First-principles data

According to DFT (r2SCAN), monoclinic CsSbSe2 (P21/c, #14) has an average volume per atom of 37 A^3/atom. Measurements on it find a volume of 35.65 Å³/atom (diffraction).

At the DFT (r2SCAN) level, monoclinic Y3FeGe3 (C2/m, #12) shows an average volume per atom of 21 A^3/atom.